DFT results

TaOF$_2$ [No. 123]
functional: AM05
density of states within about 0.2 eV of the Fermi level: 0.417 states/eV per atom
mean Fermi velocity: 4.849 10⁵ m/s

Sc$_4$AgMg$_2$In [No. 166]
functional: SOGGA
volume: 21 Å³ per atom

MnZn$_2$ [No. 31]
functional: BEEF-vdW
calculated band gap: 0.0 eV

CO$_2$ [No. 136], 4 GPa
functional: r²SCAN+D3(BJ)
volume: 11 Å³ per atom
experimental value: CO2 (Pa-3) at ambient pressure: volume = 14.82 Å³/atom (150 K, diffraction)

B4BiAsSb2 [Amm2], +1.6% biaxial strain in the (001) plane
functional: LAK
calculated band gap: 0.7 eV

Mg$_5$Sc$_3$ [No. 65]
functional: DFT-r2SCAN
remark: without LO-TO splitting
highest zone-center phonon: 271 cm⁻¹

VSn$_2$PtSe$_8$ [No. 156], +1.6% uniaxial deformation along [0001], cell otherwise fixed
functional: DFT-HSE06
magnetic moment: 0.1 μB per atom

BaHgAsF [P4/nmm], at 4.5 GPa
functional: DFT-r2SCAN
remark: doubtful
lattice constant c: 8.884 Å

Li$_2$AgTaSe$_2$S$_2$ [No. 42]
functional: evGW@r²SCAN
calculated band gap: 3.1 eV

SrPtIn [No. 62]
functional: TM
remark: doubtful: it includes the strain energy of another functional's geometry
formation energy: -0.7 eV per atom

C$_4$H$_9$P$_7$ [No. 11]
functional: rVV10
mean distance from the P site to its 2 nearest neighbours: 1.914 Å

Au$_2$CuIn$_4$ [No. 12], 1 GPa
functional: DFT-PBEsol
volume: 20 Å³ per atom

Co$_2$CuAl$_4$ [No. 12]
functional: DFT-r2SCAN
volume: 13 Å³ per atom

AlB2-type CrB$_2$, uniaxial [0001] strain of +0.5%
functional: rVV10
volume: 8 Å³ per atom
experimental value: unstrained CrB2 (P6/mmm): volume = 7.82 Å³/atom (diffraction)

Sr2LiAl7 [P-4m2]
functional: DFT (LDA)
volume: 21 Å³ per atom

Ta3NbFe4Co4Ga4 [P-43m], at 6 GPa
functional: DFT-PBEsol
density of states within about 0.4 eV of the Fermi level: 0.613 states/eV per atom
spin polarisation near the Fermi level: 49.24 %
largest spin moment on one atom: 0.557 μB